Computed values

1. trigonal Si₆C₅Ge in P3m1: DFT (LDA) enthalpy of formation 0.0 eV/atom
2. 6H-SiC in P63mc, at 12 GPa, started as P63mc (form 2): GW (G0W0 from PBE) computed electronic band gap 2.9 eV [experiment: SiC (6H, P63mc) at ambient pressure: band gap = 3.02 eV (0 K, indirect)]
3. rock-salt KBr in Fm-3m: DFT-PBEsol average ε∞ 2.629, zero-frequency electronic refractive index (directional average) 1.621, refractive index difference ne − no 0.000 [experiment: electronic permittivity = 2.34, refractive index = 1.53]
4. cubic ordered Sn₀.₃₇₅Si₀.₆₂₅ in P-43m: DFT-PBEsol average volume per atom 25 Å3/atom
5. monoclinic ordered Hf₀.₅Zr₀.₅Se₂ in P2₁/m, ε = -3% along [100], all other strain components zero: GLLB-SC mh* (harmonic average over directions) 0.344 m0
6. hexagonal Sc₂GaAlO₆ in P-6m2, ε = +2.4% along [11-20], all other strain components zero: MACE-MPA-0 (machine-learned potential) E_strained − E_unstrained 5.401 meV per atom, σ (uniaxial, tension positive) 6.369 GPa
7. cubic ordered Hf₀.₅Zr₀.₅C in Fd-3m: DFT-PBEsol density 9.771 g/cc, ⟨dNN⟩ 2.315 Å, a-axis lattice constant 9.278 Å
8. rhombohedral Cs₂Mn₃HfF₁₂ in R-3m: PBE+U average volume per atom 19 Å3/atom
9. PbFI, sheet, -0.75% biaxial strain in its plane: DFT-HSE06 computed minimum direct band gap 3.715 eV
10. BiSbSe₃, ultrathin sheet, both in-plane lattice constants changed by -2%: PET-MAD-S 1.6 (machine-learned potential) minimum optical phonon frequency ω_min at the Γ point (imaginary modes negative) 41.68 1/cm
11. rhombohedral Sr₃InNiO₆ in R-3c: PBE+U average volume per atom 14 Å3/atom
12. rhombohedral ordered In₁.₅Ga₀.₅O₃ in R3: revTPSS computed electronic band gap 1.4 eV
13. orthorhombic In₂GaSb₂Bi in Imm2: WC enthalpy of formation 0.0 eV/atom
14. cubic TaN: DFT-r2SCAN bulk modulus B 352 GPa [experiment: TaN (P-6m2): bulk modulus = 351 GPa (powder, in situ high-pressure X-ray diffraction)]
15. monoclinic MgZn₅O₆ in Cm, ε_biax = +1.6% in the (001) plane: rigid-ion Morse (force field) average volume per atom 12 Å3/atom
16. trigonal Sn₂SSeTe₂ in P3m1: DFT-PBE electronic density of states near the Fermi level (within about 0.4 eV) 0.404 states/eV per atom
17. cubic BaSrCr₂O₆ in Fm-3m, ε_biax = +1% in the (001) plane: DFT-PBEsol density 6.157 g/cc, ⟨dNN⟩ 2.081 Å, shortest Ba nearest-neighbour distance 2.718 Å, longest Ba bond length in the first coordination shell 2.743 Å, out-of-plane strain ε⊥ for the (001) orientation -0.832 %
18. V2PbGe in Pmmm: DFT-PBEsol average volume per atom 17 Å3/atom
19. rhombohedral Pd₂Co₃ in R-3m: MEAM (force field) elastic stiffness constant C44 112.8 GPa
20. BiSbS₃, ultrathin sheet: DFT-PBEsol (remark: doubtful) mh* (harmonic average over directions) 1.452 m0
21. HfTe₂, ultrathin sheet: MACE-MPA-0 (machine-learned potential) (remark: without LO-TO splitting) highest-frequency Γ mode without LO–TO splitting 176 1/cm
22. 3C-AlN: PBE0 computed minimum direct band gap 6.458 eV [experiment: AlN (F-43m): smallest direct gap = 5.93 eV (film, spectroscopic ellipsometry)]
23. rhombohedral GaScO₃ in R3c, +0.8% axial strain in the [11-20] direction: PET-OMAD-S (machine-learned potential) E_strained − E_unstrained 0.446 meV per atom, σ (uniaxial, tension positive) 1.682 GPa
24. hexagonal Sc₂InBi₃ in P-6m2: PET-OMat-S (machine-learned potential) (remark: without LO-TO splitting) highest-frequency Γ mode without LO–TO splitting 198 1/cm
25. orthorhombic HfWSi₄ in Cmmm: MACE-MPA-0 (machine-learned potential) Hill-averaged shear modulus GH 119.9 GPa, Young's modulus (Voigt–Reuss–Hill average) 292.1 GPa, Hill-averaged Poisson ratio 0.218, isotropic aggregate VP 6.067 km s⁻¹, polycrystalline shear wave velocity 3.642 km s⁻¹, Debye temperature (elastic) 491.5 K
26. GaAlS3 in Cm: DFT-PBEsol me* 0.55 m0
27. tetragonal Ba₂SnTiO₆ in P4/mmm: MS2 computed minimum direct band gap 2.496 eV
28. tetragonal TiSn₂N₄ in I-42d: PET-MAD-S 1.6 (machine-learned potential) minimum optical phonon frequency ω_min at the Γ point (imaginary modes negative) 100.8 1/cm
29. trigonal LiAg in P3m1, +3% axial strain in the [11-20] direction: DFT-PBE average volume per atom 18 Å3/atom [experiment: unstrained LiAg (Pm-3m): volume = 15.90 Å³/atom (diffraction)]
30. ZnGeTi2O6 in R3, -2% biaxial strain in the (0001) plane: DFT-r2SCAN average volume per atom 11 Å3/atom
31. rhombohedral SnC in R3m: MACE-MPA-0 (machine-learned potential) (remark: without LO-TO splitting) highest-frequency Γ mode without LO–TO splitting 507 1/cm
32. W2S3Se in P-3m1: PBE+D3(BJ) average volume per atom 18 Å3/atom